With r²SCAN+rVV10, we obtain for Rb2HgTe2 in Cmc21 (remark: without LO-TO splitting) a top optical phonon of 118 cm⁻¹.

Calculations on KMg4BiAs2 in P4/mmm with r²SCAN (remark: without LO-TO splitting) yield a top optical phonon of 288 cm⁻¹.

With r²SCAN+rVV10, we obtain for tin disulfide in I41/amd (remark: without LO-TO splitting) a top optical phonon of 379 cm⁻¹. Experimentally, SnS2 (P-3m1) has a highest zone-centre phonon of 339 cm⁻¹ (single crystal, room-temperature far-infrared reflectivity).

With r²SCAN+rVV10, we obtain for guanajuatite (bismuth selenide) (remark: without LO-TO splitting) a top optical phonon of 193 cm⁻¹. When it is measured, the highest zone-centre phonon is 170 cm⁻¹ (orthorhombic Pnma (guanajuatite), 10 K, Raman spectroscopy).

With r²SCAN, we obtain for Cs10Zr5AsF27 in Cm (remark: without LO-TO splitting) a top optical phonon of 567 cm⁻¹.

With r²SCAN, we obtain for Tl2Zr(PO4)2 in P-3 (remark: without LO-TO splitting) a top optical phonon of 1136 cm⁻¹.

Calculations on AlTaO4 in C2/m with r²SCAN+rVV10 (remark: without LO-TO splitting) yield a top optical phonon of 960 cm⁻¹.

Calculations on Hf3Cl10 in P-1 with r²SCAN+rVV10 (remark: without LO-TO splitting) yield a top optical phonon of 352 cm⁻¹.

With r²SCAN, we obtain for Lu(BF4)F2 in P21/m (remark: without LO-TO splitting) a top optical phonon of 1102 cm⁻¹.

Calculations on LiY3SiS7 in P63 with r²SCAN+rVV10 (remark: without LO-TO splitting) yield a top optical phonon of 563 cm⁻¹.

With HSE06, we obtain for PbTa2O6 in P4/m (remark: without LO-TO splitting) a top optical phonon of 1002 cm⁻¹.

With r²SCAN+rVV10, we obtain for Tl2AcAgTe3 in R3m (remark: without LO-TO splitting) a top optical phonon of 146 cm⁻¹.

With r²SCAN, we obtain for Sc2Se3 in C2/m (remark: without LO-TO splitting) a top optical phonon of 304 cm⁻¹.

Calculations on Sc(SCN)S in P21/m with r²SCAN+rVV10 (remark: without LO-TO splitting) yield a top optical phonon of 2020 cm⁻¹.

With r²SCAN, we obtain for Na3SbSeS3 in R3m (remark: without LO-TO splitting) a top optical phonon of 380 cm⁻¹.

Calculations on LiSc(CN2)2 in P2/m with r²SCAN+D4 (remark: without LO-TO splitting) yield a top optical phonon of 2091 cm⁻¹.

Calculations on potassium nitrate in Pmmn with r²SCAN (remark: without LO-TO splitting) yield a top optical phonon of 1435 cm⁻¹.

Calculations on elpasolite Rb2NaErF6 with r²SCAN (remark: without LO-TO splitting) yield a top optical phonon of 514 cm⁻¹.

Calculations on lithium hexafluorotantalate in R-3 with r²SCAN (remark: without LO-TO splitting) yield a top optical phonon of 703 cm⁻¹.

With r²SCAN, we obtain for Li2PdF4 in P-1 (remark: without LO-TO splitting) a top optical phonon of 535 cm⁻¹.

With r²SCAN+D4, we obtain for SbAsO4 in P21/m (remark: without LO-TO splitting) a top optical phonon of 900 cm⁻¹.

With r²SCAN, we obtain for TlReO4 in I41/a (remark: without LO-TO splitting) a top optical phonon of 987 cm⁻¹.

With HSE06, we obtain for Tl2Mg(CO3)2 in R-3m (remark: without LO-TO splitting) a top optical phonon of 1484 cm⁻¹.

With r²SCAN, we obtain for lanthanum scandate in R3c (remark: without LO-TO splitting) a top optical phonon of 693 cm⁻¹.

Calculations on LiAgF4 in I4/mcm with r²SCAN (remark: without LO-TO splitting) yield a top optical phonon of 571 cm⁻¹.

With r²SCAN, we obtain for LiZnI7 in P1 (remark: without LO-TO splitting) a top optical phonon of 220 cm⁻¹.

Calculations on lithium hydrosulfide in Ama2 with r²SCAN (remark: without LO-TO splitting) yield a top optical phonon of 2659 cm⁻¹.

Calculations on Ba5Hf5Ge2S19 in P21 with r²SCAN+rVV10 (remark: without LO-TO splitting) yield a top optical phonon of 449 cm⁻¹.

Calculations on YBi3O6 in Ia-3 with HSE06 (remark: without LO-TO splitting) yield a top optical phonon of 539 cm⁻¹.

Calculations on KBi2SbO6 in R3 with r²SCAN (remark: without LO-TO splitting) yield a top optical phonon of 714 cm⁻¹.

Calculations on NaMg4(AsO4)3 in I-42d with r²SCAN (remark: without LO-TO splitting) yield a top optical phonon of 881 cm⁻¹.

With r²SCAN, we obtain for Cs2MgHfO4 in I-4 (remark: without LO-TO splitting) a top optical phonon of 796 cm⁻¹.